Relaxed structures from a DFT study of Rh on Ba's site in BaTiO3 (P4mm)

They can include metastable forms and reference structures, such as a clean host or a free molecule. Learned potentials proposed many of the starting structures, and made any amorphous part.

A periodic cell (Ba11O36RhTi12, charge +3), relaxed in DD-RSH-CAM with forces of up to 0.21 eV/Å left:
60
Lattice="-3.972 -7.944 -4.1134 3.972 -7.944 4.1134 -7.944 3.972 4.1134" pbc="T T T"
Ti -5.831 -6.077 -2.206
O -5.959 -7.923 -1.989
O -7.997 -5.951 -1.96
O -3.95 -5.913 -1.978
O -3.919 -9.977 -1.877
O -1.952 -7.939 -1.873
Ti -2.079 -9.796 -1.791
Ba -0.012 -11.971 -0.001
O -1.965 -9.925 0.046
Ba -4.004 -7.877 0.006
Ba -8.005 -4.005 -0.043
Ba -3.961 -3.988 -0.014
O -5.972 -1.976 0.081
O -2.009 -13.853 0.172
O -6.006 -9.885 0.189
O -5.973 -5.965 0.169
O -1.954 -5.94 0.182
O -1.919 -2.051 0.172
Ti -5.892 -9.826 1.948
Ti -6.084 -5.906 1.934
Ti -9.945 -2.045 1.938
Ti -5.989 -2.03 1.882
Ti -1.962 -1.984 1.914
Ti -2.005 -9.95 2.039
Ti -2.068 -5.962 1.969
O -7.987 -5.933 2.022
Ti 1.949 -5.876 2.021
O -1.961 -11.802 2.114
O -3.997 -9.952 2.09
O 0.053 -9.877 2.107
O -9.845 -7.986 2.086
O -6.053 -7.991 2.141
O -1.991 -7.994 2.091
O 0.142 -6.053 2.126
O -3.945 -5.982 2.108
O -5.967 -3.973 2.065
O -1.932 -4.001 2.144
O -7.873 -1.99 2.123
O -3.951 -1.982 2.057
O -9.87 0.028 2.088
O -5.971 0.013 2.14
O -7.842 -10.309 2.4
Ba -3.974 -3.957 3.947
O -6.549 2.552 3.941
Ba 0.096 -7.987 4.069
Ba -3.984 -7.949 4.054
Ba -0.002 -4.001 4.098
Ba -7.933 -3.898 4.123
Ba -7.939 0.014 4.114
Ba -3.969 -0.022 4.056
O -1.917 -6.036 4.182
O -6.004 -5.939 4.244
O -5.891 -9.97 4.309
O -5.845 -2.054 4.356
Ti -6.049 -6.07 6.028
Ti -1.849 -6.107 5.961
O -3.947 -5.838 6.101
O -2.119 -4.004 6.113
O -5.576 -4.08 6.481
Rh -3.718 -4.246 7.137

A periodic cell (Ba11O36RhTi12, charge +2, net moment 1 μB), relaxed in DD-RSH-CAM with forces of up to 0.19 eV/Å left:
60
Lattice="-3.972 -7.944 -4.1134 3.972 -7.944 4.1134 -7.944 3.972 4.1134" pbc="T T T"
Ti -5.847 -6.037 -2.215
Ti -2.181 -9.8 -2.13
O -1.96 -7.909 -1.963
O -8.042 -5.875 -1.982
O -3.958 -5.923 -1.996
O -2.001 -3.989 -2.033
O -5.976 -7.848 -1.937
O -3.929 -9.872 -1.766
Ba -0.082 -11.883 -0.053
Ba -8.03 -3.988 -0.069
Ba -4.009 -7.911 0.029
Ba -0.042 -7.927 -0.032
Ba -0.028 -4.087 -0.025
Ba -3.983 -3.999 -0.007
O -1.994 -13.854 0.141
O -5.957 -1.992 0.108
O -1.538 -1.805 0.135
O -5.994 -9.946 0.201
O -1.964 -9.909 0.164
O -1.972 -5.97 0.175
O -5.951 -5.92 0.153
Ti -6.078 -5.906 1.926
Ti -10.038 -2.048 1.857
Ti -6.052 -2.033 1.883
Ti -2.103 -10.003 1.968
Ti -6.116 -9.793 1.999
Ti -2.048 -6.057 1.965
O -7.939 -5.929 2.019
O 1.946 -3.933 2.048
O -3.804 -1.973 1.983
Ti -1.947 -2 1.978
O -1.945 -11.855 2.119
O -3.971 -9.991 2.12
O -7.932 -9.741 2.101
O -5.943 -7.929 2.112
O -1.984 -7.924 2.137
O 0.139 -6.055 2.12
O -3.902 -5.925 2.125
O -5.94 -3.945 2.092
O -1.878 -3.872 2.066
O -7.89 -1.988 2.056
O -5.901 -0.008 2.084
O 0.131 -9.862 2.153
Ba -3.986 -7.971 4.021
Ba 0.124 -7.981 4.05
Ba -3.966 -3.944 4.009
Ba -3.974 0.008 4.042
Ba 0.005 -3.971 4.072
O -5.966 -9.914 4.216
O -5.986 -5.951 4.207
O -1.94 -5.952 4.207
O -6.38 2.171 4.248
O -5.905 -2.026 4.287
Ti -6.044 -6.116 5.981
Ti -1.882 -6.107 5.973
Ti -5.952 -1.836 6.079
O -3.958 -6.126 6.192
O -5.445 -4.085 6.41
O -2.468 -4.086 6.403
Rh -3.974 -4.719 7.427

A periodic cell (Ba11O36RhTi12, charge +1), relaxed in DD-RSH-CAM with forces of up to 0.15 eV/Å left:
60
Lattice="-3.972 -7.944 -4.1134 3.972 -7.944 4.1134 -7.944 3.972 4.1134" pbc="T T T"
Ti -2.169 -9.823 -2.166
Ti -5.861 -6.034 -2.198
O -2.015 -11.879 -2.059
O -1.959 -7.909 -1.958
O -8.021 -5.879 -1.975
O -3.965 -5.92 -1.977
O -2.002 -3.967 -2.009
O -5.972 -7.861 -1.936
O -3.929 -9.881 -1.806
Ba -8.031 -3.987 -0.055
Ba -0.072 -11.887 -0.045
Ba -4.016 -7.932 0.03
Ba -0.049 -7.934 -0.035
Ba -3.989 -3.993 -0.006
O -5.956 -1.98 0.121
O -1.616 -1.811 0.105
O -2.002 -13.847 0.163
O -5.984 -9.943 0.225
O -1.972 -9.909 0.186
O -1.976 -5.966 0.172
O -5.948 -5.931 0.165
Ti -6.078 -5.945 1.944
Ti -10.044 -2.033 1.885
Ti -6.051 -2.027 1.903
Ti -1.953 -1.988 1.933
Ti -2.096 -9.998 1.986
Ti -6.128 -9.879 2.012
Ti -2.052 -6.035 1.969
O -7.94 -5.931 2.032
O -3.804 -1.969 1.993
O -1.949 -11.861 2.139
O -3.955 -9.979 2.138
O -7.935 -9.747 2.099
O -5.942 -7.916 2.135
O -1.987 -7.907 2.144
O 0.134 -6.045 2.111
O -3.9 -5.921 2.131
O -5.939 -3.933 2.1
O -1.881 -3.879 2.057
O -7.886 -1.978 2.074
O -5.902 0.013 2.1
O 0.109 -9.861 2.156
Ba -3.967 -3.957 4.046
Ba -3.998 -7.95 4.054
Ba 0.104 -7.961 4.053
Ba 0.008 -3.967 4.061
Ba -7.964 -0.088 4.078
Ba -3.974 0.001 4.053
O -5.962 -9.9 4.243
O -5.997 -5.935 4.219
O -1.932 -5.935 4.218
O -6.31 2.161 4.226
O -5.908 -2.016 4.271
Ti -1.887 -6.053 5.998
Ti -6.043 -6.045 6.012
Ti -5.952 -1.911 6.069
O -3.953 -6.082 6.176
O -5.556 -4.038 6.367
O -2.365 -4.026 6.373
Rh -3.971 -4.706 7.469

A periodic cell (Ba11O36RhTi12, net moment 1 μB), relaxed in DD-RSH-CAM with forces of up to 0.15 eV/Å left:
60
Lattice="-3.972 -7.944 -4.1134 3.972 -7.944 4.1134 -7.944 3.972 4.1134" pbc="T T T"
Ti -5.92 -6.021 -2.219
O -1.994 -11.92 -1.981
O -3.964 -9.95 -1.984
O -5.983 -7.938 -1.993
O -1.943 -7.946 -1.983
O -7.955 -5.96 -1.982
O -3.963 -5.933 -1.987
O -1.985 -3.962 -1.998
Ba -3.989 -7.952 -0.061
Ba -3.996 -3.987 -0.052
Ba -0.033 -11.917 -0.014
Ba -7.966 -3.989 -0.039
O -1.977 -5.98 0.133
O -5.959 -1.976 0.133
O -2.025 -2.025 0.11
O -2.05 -13.848 0.156
O -5.978 -9.927 0.246
O -2.001 -9.917 0.174
O -9.879 -6.012 0.156
O -5.963 -5.98 0.162
Ti -1.964 -1.937 1.846
Ti -6.03 -5.97 1.935
Ti -2.017 -5.983 1.907
Ti -10.025 -5.897 1.894
Ti -10.003 -2.059 1.895
Ti -6.004 -1.998 1.911
Ti -2.019 -9.954 1.952
Ti -5.946 -9.863 2.017
O -1.982 -11.887 2.126
O -3.968 -9.923 2.139
O 0.034 -9.915 2.113
O -5.946 -7.936 2.148
O -1.971 -7.929 2.124
O -7.903 -5.959 2.128
O -3.931 -5.967 2.092
O 0.034 -5.974 2.117
O -5.95 -3.965 2.093
O -1.954 -3.977 2.087
O -7.897 -1.988 2.113
O -3.944 -1.975 2.082
O -5.944 0 2.12
O -5.985 -11.911 2.214
O 2.056 -7.94 2.2
O -7.93 -9.884 2.271
Ba -3.955 -3.957 3.829
Ba -3.963 -7.922 4.088
Ba 0.019 -7.944 4.061
Ba -7.936 -3.978 4.083
Ba -0.037 -3.96 4.086
Ba -7.964 0.002 4.072
Ba -3.97 -0.024 4.072
O -5.901 -9.886 4.266
O -5.922 -5.942 4.297
O -1.996 -5.944 4.321
O -5.923 -1.989 4.312
Ti -6.003 -6.042 6.09
Ti -1.935 -6.036 6.101
Ti -6.016 -1.899 6.098
O -3.952 -5.994 6.361
Rh -3.957 -3.971 6.771

A periodic cell (Ba11O36RhTi12, charge -1), relaxed in DD-RSH-CAM with forces of up to 0.16 eV/Å left:
60
Lattice="-3.972 -7.944 -4.1134 3.972 -7.944 4.1134 -7.944 3.972 4.1134" pbc="T T T"
Ti -5.94 -6.014 -2.209
O -2.006 -11.924 -1.969
O -3.97 -9.953 -1.974
O -5.978 -7.951 -1.975
O -1.943 -7.95 -1.969
O -7.94 -5.985 -1.973
O -3.968 -5.933 -1.97
O -1.993 -3.96 -1.987
Ba -3.989 -3.981 -0.057
Ba -0.022 -11.909 -0.001
Ba -3.991 -7.963 -0.042
Ba -7.948 -3.988 -0.015
O -1.971 -5.986 0.133
O -5.969 -1.963 0.132
O -2.02 -2.025 0.104
O -2.051 -13.844 0.157
O -1.998 -9.917 0.181
O -9.873 -6.021 0.156
O -5.967 -5.991 0.16
O -5.98 -9.95 0.259
Ti -1.945 -1.929 1.842
Ti -6.012 -6 1.933
Ti -1.986 -5.981 1.905
Ti -10.003 -5.916 1.901
Ti -10.001 -2.042 1.902
Ti -5.998 -1.969 1.91
Ti -5.979 -9.947 2.033
Ti -2.018 -9.947 1.963
O -1.986 -11.895 2.133
O -3.952 -9.905 2.148
O 0.015 -9.927 2.13
O -1.966 -7.924 2.131
O -7.913 -5.965 2.129
O -3.941 -5.978 2.077
O 0.007 -5.96 2.126
O -5.965 -3.964 2.077
O -1.95 -3.979 2.068
O -7.906 -1.986 2.116
O -3.956 -1.961 2.065
O -5.952 -0.008 2.135
O -5.862 -11.915 2.239
O -7.942 -9.85 2.238
O -5.947 -7.925 2.156
O 1.946 -7.939 2.219
Ba -3.959 -3.957 3.751
Ba -3.975 -7.908 4.093
Ba 0.004 -7.931 4.086
Ba -7.922 -3.981 4.078
Ba -0.031 -3.964 4.088
Ba -7.949 -0.005 4.078
Ba -3.977 -0.041 4.08
O -5.902 -9.877 4.266
O -5.927 -5.927 4.311
O -2.001 -5.926 4.336
O -5.927 -2.006 4.325
Ti -5.979 -5.978 6.106
Ti -1.973 -5.962 6.118
Ti -5.981 -1.961 6.114
O -3.957 -6.014 6.329
Rh -3.942 -3.96 6.529

A periodic cell (Ba11O36RhTi12, charge +3, net moment 2 μB), relaxed in DD-RSH-CAM with forces of up to 0.12 eV/Å left:
60
Lattice="-3.972 -7.944 -4.1134 3.972 -7.944 4.1134 -7.944 3.972 4.1134" pbc="T T T"
O -3.693 -8.22 -3.825
Ti -5.836 -6.14 -2.208
O -5.954 -7.947 -1.982
O -8.013 -5.972 -1.952
O -3.93 -5.961 -1.976
O -3.816 -10.013 -1.922
O -1.859 -7.993 -1.915
Ti -2.016 -9.935 -1.685
Ba -3.983 -7.955 -0.015
Ba -3.94 -4.054 -0.018
Ba -7.962 -4.031 -0.013
O -5.937 -1.99 0.048
O -1.935 -9.979 0.093
O -1.928 -5.987 0.119
O -1.982 -2.085 0.087
O -2.021 -13.855 0.173
O -5.944 -9.96 0.247
O -5.954 -6.005 0.161
Ti -1.975 -2.059 1.837
Ti -2.016 -6.087 1.914
Ti -6.034 -5.985 1.925
Ti -9.98 -2.151 1.933
Ti -6.005 -2.047 1.909
Ti -5.849 -9.863 2
O -7.92 -5.983 2.05
O -1.952 -11.84 2.145
O -3.938 -9.955 2.132
Ti -1.964 -10.045 2.147
O 0.048 -9.937 2.113
O -5.953 -7.991 2.142
O -9.83 -7.933 2.065
O -1.937 -7.932 2.081
O -3.91 -5.985 2.078
O 0.114 -5.981 2.085
O -5.918 -3.971 2.059
O -1.916 -3.934 2.094
O -7.811 -2.011 2.1
O -3.885 -1.994 2.059
O -9.874 0.001 2.1
O -5.945 0.025 2.115
O -5.994 -12.008 2.222
O -7.878 -10.072 2.275
Ba -3.941 -3.982 3.81
Ba 0.125 -8 4.048
Ba -3.912 -0.088 4.048
Ba -7.905 -8.06 4.131
Ba -3.977 -7.958 4.084
O -1.927 -5.996 4.138
Ba -7.864 -3.978 4.135
Ba -0.012 -4.009 4.111
Ba -7.963 -0.037 4.089
O -5.843 -9.947 4.305
O -5.922 -5.967 4.289
O -5.867 -2.013 4.276
Ti -1.866 -6.092 5.882
Ti -6.019 -6.121 6.083
Ti -6.009 -1.895 6.065
O -3.884 -5.921 6.327
O -5.783 -3.971 6.34
Rh -3.912 -4.027 6.874

A periodic cell (Ba11O36RhTi12, charge +3, net moment 2 μB), relaxed in HSE06 with forces of up to 0.14 eV/Å left:
60
Lattice="-3.972 -7.944 -4.1134 3.972 -7.944 4.1134 -7.944 3.972 4.1134" pbc="T T T"
O -3.677 -8.24 -3.79
Ti -5.838 -6.133 -2.207
O -5.955 -7.939 -1.977
O -3.929 -5.948 -1.974
O -3.83 -10.016 -1.915
O -1.853 -7.997 -1.913
O -8.001 -5.963 -1.943
Ti -2.022 -9.936 -1.693
Ba -3.981 -7.954 -0.02
Ba -7.964 -4.021 0.002
Ba -3.938 -4.048 -0.005
Ba -0.022 -3.999 -0.023
O -1.932 -9.986 0.089
O -5.947 -5.998 0.146
O -1.928 -5.984 0.106
O -1.985 -2.079 0.085
O -5.934 -1.988 0.056
O -2.02 -13.852 0.164
O -5.941 -9.968 0.234
Ti -1.97 -2.058 1.847
Ti -2.021 -6.083 1.909
Ti -6.034 -5.984 1.92
Ti -9.979 -2.15 1.928
Ti -6.003 -2.045 1.938
Ti -5.847 -9.866 1.997
O -9.829 -7.935 2.036
O -7.92 -5.986 2.034
O -1.951 -11.848 2.149
O -3.935 -9.96 2.123
O 0.047 -9.937 2.106
O -5.953 -7.991 2.132
O -1.935 -7.938 2.078
O -3.914 -5.992 2.075
O 0.109 -5.986 2.078
O -5.924 -3.974 2.065
O -1.91 -3.944 2.097
O -7.819 -2.005 2.103
O -3.888 -1.991 2.067
O -9.868 -0.004 2.095
O -5.945 0.027 2.137
O -5.993 -12.008 2.24
Ti -1.961 -10.049 2.164
O -7.886 -10.07 2.263
Ba -3.937 -3.989 3.822
Ba -3.91 -0.085 4.049
Ba -7.904 -8.057 4.121
Ba -3.973 -7.96 4.079
Ba 0.121 -8 4.055
O -1.923 -5.998 4.145
Ba -7.877 -3.983 4.129
Ba -0.007 -4.011 4.108
O -5.843 -9.94 4.29
O -5.923 -5.966 4.272
O -5.876 -2.021 4.253
Ti -1.86 -6.089 5.895
Ti -6.016 -6.124 6.076
Ti -6.016 -1.899 6.055
O -3.882 -5.915 6.337
O -5.786 -3.977 6.33
Rh -3.924 -4.018 6.899
